HSE06@PBE run on trigonal MoSeTe (P3m1) finished: calculated minimum direct band gap = 1.211 eV
LDA run on BN (Fmm2), sheet, 1 layer finished: calculated minimum direct band gap = 4.568 eV; vs measured: BN (hexagonal (layered), P63/mmc): smallest direct gap = 6.42 eV (film, 300 K, photocurrent excitation spectroscopy)
PBEsol+D3(BJ) run on berndtite (SnS2) (P-3m1), 2D sheet, 3 layers finished: calculated minimum direct band gap = 1.648 eV; vs measured: bulk SnS2 (CdI2 type (C6), P-3m1): smallest direct gap = 2.88 eV (direct transition, optical absorption)
PBEsol run on wurtzite GaAs (P63mc), (10-10) surface, 3.5 Å film finished: calculated minimum direct band gap = 1.893 eV; vs measured: bulk GaAs (F-43m): band gap = 1.43 eV (bulk)